Computed values

TlGa2(OH)6F3 [P-3c1]
functional: HSE06+D3
computed band gap: 4.32 eV

Ba2Nb7H2O8 [I4/mmm]
functional: r2SCAN
shear modulus: 65 GPa
Young's modulus: 158 GPa

BeO [F-43m], no spin
functional: r2SCAN
volume: 6.8 Å³ per atom
lab value: BeO (P63mc): volume = 6.90 Å³/atom (diffraction)

orthorhombic BaVO$_{3}$Br [Pnma]
functional: r²SCAN0
formation energy: -2.74 eV per atom

triclinic Si$_{39}$BC$_{39}$As [P1]
functional: r2SCAN
net magnetic moment: 0.00 μB per atom

hexagonal Ga$_{2}$TeSe [P6$_{3}$mc], (10$\bar{1}$7) surface plane
functional: r²SCAN+rVV10
remark: may be polar
surface energy: 0.60 J/m²

orthorhombic Rh$_{4}$GeB [Pnma]
functional: r2SCAN
volume: 12.6 Å³ per atom

hexagonal Ir$_{2}$Ge$_{3}$ [P6$_{3}$/mmc]
functional: r2SCAN
net magnetic moment: 0.00 μB per atom

triclinic CaTe$_{2}$O$_{2}$F$_{10}$ [P$\bar{1}$]
functional: r²SCAN+rVV10
formation energy: -2.35 eV per atom

CuCrO4 [Pnma]
functional: r²SCAN+U+rVV10
volume: 11.9 Å³ per atom

ZnBeGe2N4 [Pmn21]
functional: HSE06
volume: 10.2 Å³ per atom

orthorhombic Li$_{3}$LaAs$_{2}$ [Pmn2$_{1}$]
functional: r2SCAN
shear modulus: 22 GPa
Young's modulus: 57 GPa

orthorhombic BiAlS$_{3}$ [Ama2]
functional: r²SCAN+rVV10
formation energy: -0.81 eV per atom

cubic Ba$_{2}$Sb$_{7}$I [P2$_{1}$3], hydrogen interstitial (H$_\text{i}$)
functional: the study of a defect (r²SCAN, against HSE06's band edges)
defect's formation energy in mid-gap, under the growth that favours it: 1.55 eV
formation energy of interstitial H⁺ at the valence-band top: 0.74 eV

orthorhombic ReAl$_{2}$ [Immm], no spin
functional: r2SCAN
shear modulus: 108 GPa
Young's modulus: 272 GPa

monoclinic MnAs$_{2}$O$_{4}$ [P2$_{1}$/c]
functional: r²SCAN+U+rVV10
shear modulus: 13 GPa
Young's modulus: 34 GPa